The point defect Pb_Sb in a sheet of BiSbSe2Te (1 in every 7 substituted) was studied in revPBE+D3(BJ) (remark: doubtful), where its workfunction equals 5.03 eV.
Within DFT-LDA, a hexagonal Ni6MoSi6(10-11) slab (P6/mmm, #191) (t_film = 11.0 Å) is found to have a workfunction of 5.13 eV.
The (001) surface of Hg2P3Cl (C2/c) (15.0 Å film) was studied in GGA-PBE, where its workfunction equals 5.32 eV.
Within r²SCAN, a trigonal CoNiAs2(11-20) slab (P-3m1, #164) (t_film = 3.6 Å) is found to have a workfunction of 4.97 eV.
Within GGA-PBE, a MnP-type PdSi(100) slab (Pnma, #62) (t_film = 11.2 Å) is found to have a workfunction of 4.84 eV.
Within GGA-PBE, a tetragonal NbTe4(110) slab (P4/mcc, #124) (t_film = 18.7 Å) is found to have a workfunction of 4.00 eV.
a hexagonal TiReSi(10-10) slab (P-62m, #189) (t_film = 7.8 Å) was studied in GGA-PBE, where its workfunction equals 4.29 eV.
Within DFT-LDA, an atomically thin sheet of rhombohedral C (R-3m, #166) (3-layer-thick film) (remark: doubtful) is found to have a workfunction of 4.53 eV. In experiments on C (graphene, P63/mmc), the work function is 4.6 eV (monolayer).
Within GGA-PBEsol, a rhombohedral PtAu(10-10) slab (R-3m, #166) (t_film = 6.5 Å) is found to have a workfunction of 5.63 eV.
Within DFT-LDA, an orthorhombic ordered PtGe0.5Si0.5(100) slab (Pmma, #51) (t_film = 7.5 Å) is found to have a workfunction of 5.11 eV.
a NiAs-type CrTe(10-10) slab (t_film = 3.5 Å) was studied in r²SCAN, where its workfunction equals 4.78 eV.
Within GGA-PBEsol, a (110)-cut slab of Al (thickness of about 7 Å, with substitution of the outermost Al by Fe) is found to have a workfunction of 4.86 eV.
The (10-10) surface of Sc2CO (R-3m) (5.6 Å film) was studied in r²SCAN, where its workfunction equals 3.81 eV.
The (001) surface of FeB-type MnB (Pnma) (6.1 Å film) was studied in GGA-PBEsol, where its workfunction equals 4.90 eV.
an orthorhombic Pb2SnSe3(100) slab (Immm, #71) (t_film = 10.7 Å) was studied in GGA-PBEsol (remark: doubtful), where its workfunction equals 4.18 eV.
Within GGA-PBEsol, a monoclinic BaNi2As2(001) slab (C2/m, #12) (t_film = 7.9 Å) is found to have a workfunction of 3.96 eV.
Within GGA-PBE, an orthorhombic Hf2TiCN2(010) slab (Imm2, #44) (t_film = 4.5 Å) is found to have a workfunction of 2.55 eV.
Within rev-vdW-DF2, an atomically thin sheet of rhombohedral PtTe (R-3m, #166) (1-layer-thick film) is found to have a workfunction of 4.84 eV.
Within DFT-LDA, the (100) surface of TiSi (Cmmm) (9.1 Å film) is found to have a workfunction of 4.14 eV.
The (110) surface of In6Sn (C2/m) (9.7 Å film) was studied in r²SCAN, where its workfunction equals 3.96 eV.
The (100) surface of KMnP (P4/nmm) (7.6 Å film) was studied in GGA-PBE (remark: not the ground state), where its workfunction equals 3.04 eV.
A sheet of TaMoS4 (Pmmn) (1 layer) was studied in GGA-PBE, where its workfunction equals 5.92 eV.
Within GGA-PBEsol, a monoclinic NiCu5(100) slab (C2/m, #12) (t_film = 18.4 Å) is found to have a workfunction of 4.97 eV.
A (110)-cut slab of Au (thickness of about 9 Å, with substitution of the outermost Au by Ni) was studied in GGA-PBEsol, where its workfunction equals 4.78 eV.